The (11-20) face of CuPt-ordered In2AsSb (6.7 Å film) was studied in HSE, where its theoretical E_g equals 0.8 eV. Experiment gives InAs0.50Sb0.50 (alloy, zinc blende, F-43m) a band gap of 0.11 eV (film, 5 K, magneto-infrared transmission).

Within HSE06@PBE, the (010) surface of InGa2P2As [Cm] (6.0 Å film) is found to have a theoretical E_g of 1.1 eV.

The (001) surface of rock-salt MgS [Fm-3m] (7.8 Å film) was studied in HSE06@PBE, where its theoretical E_g equals 3.9 eV.

Co2GeSi [C2/m] was studied in GGA-PBEsol, where its theoretical E_g equals 0.0 eV.

RbSb2S4 [P-1] was studied in rSCAN, where its theoretical E_g equals 1.5 eV.

The (110) face of Sb2AsS2 [C2/m] (11.0 Å film) was studied in GGA-PBEsol, where its theoretical E_g equals 0.3 eV.

tetragonal strontium hafnate [I4/mcm] was studied in GGA-PBEsol, where its theoretical E_g equals 4.0 eV. In the lab, SrHfO3 (cubic perovskite, Pm-3m) shows a band gap of 6.1 eV.

Within PW91, NaHg2 [P6/mmm] is found to have a theoretical E_g of 0.0 eV. Experimentally, NaHg2 (P6/mmm) has a band gap of 0 eV (hexagonal, a metal, no gap).

The (10-10) face of wurtzite gallium nitride (8.3 Å film) was studied in HSE06@PBE, where its theoretical E_g equals 2.9 eV. Measurements on bulk GaN (P63mc) find a band gap of 3.44 eV (direct).

Within r²SCAN, the (11-20) surface of Sn2SeTe [R-3m] (8.7 Å film) is found to have a theoretical E_g of 0.9 eV.

Within GGA-PBEsol, the (001) face of FeB-type titanium monosilicide (5.0 Å film) is found to have a theoretical E_g of 0.0 eV. When bulk TiSi (Pnma) is measured, the band gap is 0 eV (metallic, no gap).

An isolated sheet of Fe2AsI [P4mm] (2 layers) was studied in DFT-LDA, where its theoretical E_g equals 0.0 eV.